* MgSO4 [Pmn21], neutral O vacancy (site 3 of 3), 24-atom cell: HISS calculated largest gap near E_F 7.339 eV, calculated electronic gap between occupied and empty levels 7.339 eV
* γ-tellurium(IV) oxide, As substituting for O (As_O) (next to 1 Te), 1 in 16: DFT-PBEsol (remark: doubtful) calculated largest gap near E_F 1.069 eV; vs experimental value: undoped TeO2 (P43212): band gap 3.69 eV (powder, 295 K, diffuse reflectance)
* CuZn3InS5 [P1], Cl substituting for S (Cl_S) (site 2 of 10), 10% Cl: SCAN0 (remark: doubtful: a hybrid seldom loses a moment, so this one has probably kept a false state from its start) calculated largest gap near E_F 1.406 eV, calculated electronic gap between occupied and empty levels 0.000 eV, net spin magnetic moment per cell 0.000 μB, largest on-site spin moment 0.000 μB
* ScBiSb2Te6 [Cm]: DFT (LDA) calculated largest gap near E_F 0.367 eV, calculated electronic gap between occupied and empty levels 0.367 eV
* chalcopyrite CuAlSe2 [I-42d], Cd substituting for Cu, 1 in 10: DFT-HSE06 calculated largest gap near E_F 2.007 eV, calculated electronic gap between occupied and empty levels 0.000 eV; vs experimental value: undoped CuAlSe2 (I-42d): band gap 2.67 eV (295 K)
* NaAlSe2 [C2/m]: DFT-HSE06 calculated largest gap near E_F 3.634 eV, calculated electronic gap between occupied and empty levels 3.634 eV
* In3Al5N8 [Cm], neutral vacant In site (Va_In) (site 3 of 3), 48-atom cell: DFT-PBEsol calculated largest gap near E_F 0.904 eV, calculated electronic gap between occupied and empty levels 0.254 eV
* rutile GeO2 [P42/mnm], P substituting for Ge, 1 in 16: MS1 calculated largest gap near E_F 1.974 eV, calculated electronic gap between occupied and empty levels 0.000 eV; vs experimental value: undoped GeO2 (rutile, P42/mnm): band gap 4.68 eV (10 K, optical absorption)